Mg2CdZnO4 (P-4m2), -0.5% uniaxial strain along [001] by optPBE-vdW → calculated band gap 1.42 eV
defect chalcopyrite CdAl2S4 by PBEsol (remark: doubtful) → calculated band gap 2.85 eV [lab value: band gap 3.94 eV (single crystal, 85 K, transmittance and reflectance)]
triclinic KLa2TaS4O2 (P-1) by DD-r2SCANH → calculated band gap 2.88 eV
orthorhombic Nb5Zn (Cmmm) by HSE06 → calculated band gap 0.00 eV
hexagonal ScZrSnN (P-6m2) by rSCAN → calculated band gap 0.00 eV
tetragonal VTe4 (P4/mcc), keeping the TaTe4 lattice by r2SCAN → calculated band gap 0.00 eV
SnPb2GeSe8 (P2/m) by r2SCAN+rVV10 → calculated band gap 0.00 eV
tetragonal Rb2LiIrCl6 (I4/m) by PBEsol → calculated band gap 1.34 eV
CaZnPb2As4 (I-4) by HSE06 → calculated band gap 0.21 eV
tetragonal BaMgAg2In (I-4m2) by SCAN → calculated band gap 0.00 eV
monoclinic ordered Sr0.5Ca0.5AlSiO4F (C2) by r2SCAN+D3(BJ)-ATM → calculated band gap 6.13 eV
trigonal Sn2Sc2Se5 (P-3m1) by HSE06 → calculated band gap 0.33 eV